DFT results

With EAM (force field), we obtain for TaPt2 (Fd-3m) a B<sub>0</sub> of 188 GPa.
Calculations on NiTlSe (C2/m) with PBEsol yield a theoretical bandgap of 0.0 eV.
With DD-RSH-CAM, we obtain for Sn2TiO4 (P42/mbc) (+1.5% uniaxial strain along [110]) a theoretical bandgap of 2.3 eV. In the lab, Sn2TiO4 (P42/mbc) shows an optical gap of 1.5 eV (roughly, the onset of the photovoltage, at an unstated temperature, by surface photovoltage spectroscopy, on a powder).
Calculations on NO2 (P-1) (at 4.5 GPa) with HSE06+D3 (remark: doubtful) yield a hole eff. mass (directional harmonic avg.) of 1.318 m0.